SiP<sub>2</sub>O<sub>7</sub> (silicon pyrophosphate) (P2<sub>1</sub>/c, #14) / GGA-PBEsol / ΔE relative to P63/m: 63.75 meV/atom
SrTiO<sub>3</sub> (strontium titanate) (P4mm, #99), in the unit cell of BaTiO<sub>3</sub> / GGA-PBE / computed band gap: 1.90 eV; vs observed: unstrained SrTiO3 (perovskite): band gap = 3.2 eV (approximate value)
IrCo (R-3m, #166), -0.5% biaxial strain parallel to (0001) / GGA-PBEsol / magnetic moment: 0.00 μB per atom
Zn<sub>6</sub>PAs<sub>3</sub> (R-3m, #166) / PET-OMAD-S (machine-learned potential) (remark: without LO-TO splitting) / highest Γ-point phonon frequency: 262 cm^-1
FeGe<sub>2</sub>SeTe<sub>2</sub> (P3m1, #156) / MACE-MPA-0 (machine-learned potential) (remark: not the ground state) / B<sub>0</sub>: 41 GPa
HfCoNiSi<sub>2</sub> (I-4m2, #119) / GGA-PBE / average DOS within approximately ±0.2 eV of the Fermi level: 0.536 states/eV per atom / spin polarisation in the vicinity of the Fermi level: 9.51 % / maximum site-projected spin moment: 0.525 μB
ZrGe<sub>3</sub>O<sub>8</sub> (C222, #21) / r²SCAN (remark: doubtful: it includes the strain energy of another functional's geometry) / E<sub>form</sub>: -2.15 eV per atom
Pt2CoIrSi4 (Pm) / GGA-PBE / E<sub>form</sub>: -0.66 eV per atom
Mg<sub>2</sub>Zn<sub>2</sub>SeTe<sub>3</sub> (Fmm2, #42) / GLLB-SC / computed band gap: 2.64 eV
LaFeNi<sub>4</sub> (P-6m2, #187), +2.4% biaxial strain parallel to (11-20) / GGA-PBEsol / computed band gap: 0.00 eV
TaNbVN<sub>3</sub> (P3m1, #156) / GGA-PBE / cell length a: 2.901 Å / lattice constant c: 8.431 Å / mass density: 9.914 g/cm³ / ⟨d<sub>NN</sub>⟩: 2.170 Å / d<sub>min</sub>(Ta–first shell): 2.214 Å / first-shell Ta bond distance (max.): 2.217 Å
Ca<sub>2</sub>ScSbO<sub>6</sub> (I4/m, #87) / GGA-PBEsol (remark: doubtful) / m<sub>h</sub>* (harmonic average over directions): 2.012 m₀
In<sub>2</sub>GaAlS<sub>6</sub> (P-6m2, #187) / MACE-MPA-0 (machine-learned potential) / lowest optical phonon frequency at Γ (imaginary shown as negative): -83.55 cm^-1
Cs2MgH2F2 (I4/mmm), +1.5% uniaxial strain along [001] / LDA / computed band gap: 3.54 eV
Ni4Si3Ge (Pm) / GGA-PBE (remark: doubtful: the k-mesh, or the interpolation on it, may be too coarse) / average DOS within approximately ±0.2 eV of the Fermi level: 0.269 states/eV per atom
ZrTiO<sub>4</sub> (zirconium titanate) (Cmmm, #65), +0.5% biaxial strain parallel to (001) / PBEsol+U / computed minimum direct band gap: 2.574 eV; vs observed: unstrained ZrTiO4 (alloy, Pbcn): band gap = 3.65 eV (diffuse reflectance at room temperature)
ZrPb3S8, sheet / r2SCAN+rVV10 / computed minimum direct band gap: 0.668 eV
AlNbO4 (P-4m2), at 20 GPa / GW (G0W0@PBEsol) / computed minimum direct band gap: 3.804 eV
PdPtSbSn (P3m1, #156), in the unit cell of PdPtSbBi / GGA-PBE / average DOS within approximately ±0.2 eV of the Fermi level: 0.495 states/eV per atom / avg. Fermi velocity v<sub>F</sub>: 6.839 10⁵ m/s
Hg<sub>3</sub>ZnS<sub>2</sub>Se<sub>2</sub> (I4/mmm, #139) / GGA-PBE / average volume per atom: 22.1 Å³ per atom
24R-silicon carbide, +0.5% biaxial strain parallel to (0001) / PET-OMat-S (machine-learned potential) / E(ε) − E(0): 0.915 meV/atom / average of the two in-plane principal stresses (tension taken as positive): 2.775 GPa
rutile GeO2 (P42/mnm), at 6 GPa / GGA-PBEsol / volume change: -2.455 %
rocksalt potassium chloride / HSEsol / computed minimum direct band gap: 6.238 eV; vs observed: band gap = 8.7 eV
rhodochrosite (manganese carbonate) (R-3c, #167), -1.5% biaxial strain parallel to (10-10) / LDA+U / electron band mass: 1.21 m₀
Pb<sub>2</sub>ZrTiO<sub>6</sub> (PZT 50/50) (P4mm, #99), P4mm chemical order, 33% hetero-pairs / r2SCANh / computed band gap: 2.96 eV
Ga<sub>4</sub>SeS<sub>3</sub>, isolated sheet, uniaxial strain ε<sub>yy</sub> = +0.8%, y in-plane and ⊥ shortest lattice vector / GGA-PBEsol (remark: doubtful) / VBM depth below vacuum: 6.14 eV
Lu<sub>2</sub>YAlO<sub>6</sub> (I4/m, #87) / GGA-PBEsol / electron band mass: 0.36 m₀
TiSiO<sub>4</sub> (titanium orthosilicate) (P2, #3), [010] axis strained by -3.6%, remaining dimensions unchanged / GGA-PBEsol (remark: doubtful) / m<sub>h</sub>* (harmonic average over directions): 2.237 m₀
In<sub>2</sub>GaAs<sub>3</sub> (P3m1, #156) / PET-OMat-S (machine-learned potential) / stiffness matrix element C44: 24.50 GPa / Poisson's ratio ν<sub>H</sub> in the Hill approximation: 0.275 / theoretical Vickers hardness (H<sub>v</sub>, empirical model): 4.112 GPa / longitudinal sound velocity v<sub>l</sub> (polycrystalline): 4.097 km/s / speed of sound (shear waves, polycrystal): 2.282 km/s / Debye temperature from elastic constants: 249.9 K
GaAlSb<sub>2</sub> (R3m, #160), -1% biaxial strain parallel to (0001) / PET-MAD-S 1.6 (machine-learned potential) (remark: without LO-TO splitting) / highest Γ-point phonon frequency: 320 cm^-1
Ba<sub>2</sub>InNbO<sub>6</sub> (barium indium niobate) (P4/mmm, #123), +3% equibiaxial strain in (001), other strain components zero / SevenNet-l3i5 (machine-learned potential) / lowest optical phonon frequency at Γ (imaginary shown as negative): -313.0 cm^-1
GaTe, sheet / GGA-PBEsol / VBM depth below vacuum: 5.29 eV